Formula, Symmetry, Method, Remark, Largest spin moment on one atom [μB], observed
SrMnO3, Pm-3m, PBEsol, not the ground state, 2.603, "ordered moment = 2.6 μB (for Mn, 77 K, neutron diffraction)"